{"formula": "intermetallic KPtGa6", "sg": "P4/mmm, No. 123", "xc": "r2SCAN+rVV10", "net moment [μB per atom]": 0.00}
{"formula": "Li4CdGe2TeSe6", "sg": "C2", "xc": "r2SCAN meta-GGA", "net moment [μB per atom]": 0.00}
{"formula": "Bi31GdO16Se32", "sg": "P1, No. 1", "xc": "r2SCAN+rVV10", "remark": "the magnetic order is undecided", "net moment [μB per atom]": 0.09}
{"formula": "Na2TiTeO6", "sg": "R3", "xc": "r2SCAN meta-GGA", "net moment [μB per atom]": 0.00}
{"formula": "cesium nickel arsenide CsNi2As2", "sg": "I4/mmm, No. 139", "xc": "r2SCAN+rVV10", "net moment [μB per atom]": 0.00}
{"formula": "intermetallic Fe3Sn", "sg": "R-3m, No. 166", "measured": "Fe3Sn (P63/mmc): saturation moment per atom = 1.7 μB (single crystal, 2 K, SQUID magnetometry)", "xc": "r2SCAN meta-GGA", "net moment [μB per atom]": 1.99}
{"formula": "calcium copper oxide CaCu2O4", "sg": "P4/mnc, No. 128", "xc": "r2SCAN meta-GGA", "net moment [μB per atom]": 0.00}
{"formula": "Ti9Si12Se2S", "sg": "Pmmn", "xc": "r2SCAN meta-GGA", "net moment [μB per atom]": 0.00}
{"formula": "F2O3Ti2", "sg": "Cmmm, No. 65", "xc": "r2SCAN+rVV10", "net moment [μB per atom]": 0.00}
{"formula": "AgBiOTe", "sg": "P4/nmm, No. 129", "xc": "HSE06 hybrid DFT", "net moment [μB per atom]": 0.00}
{"formula": "Ca7MgMn15BeP16", "sg": "P1", "xc": "r2SCAN meta-GGA", "net moment [μB per atom]": 0.12}
{"formula": "intermetallic OsIr2", "sg": "P3_112, No. 151", "xc": "r2SCAN+rVV10", "net moment [μB per atom]": 0.00}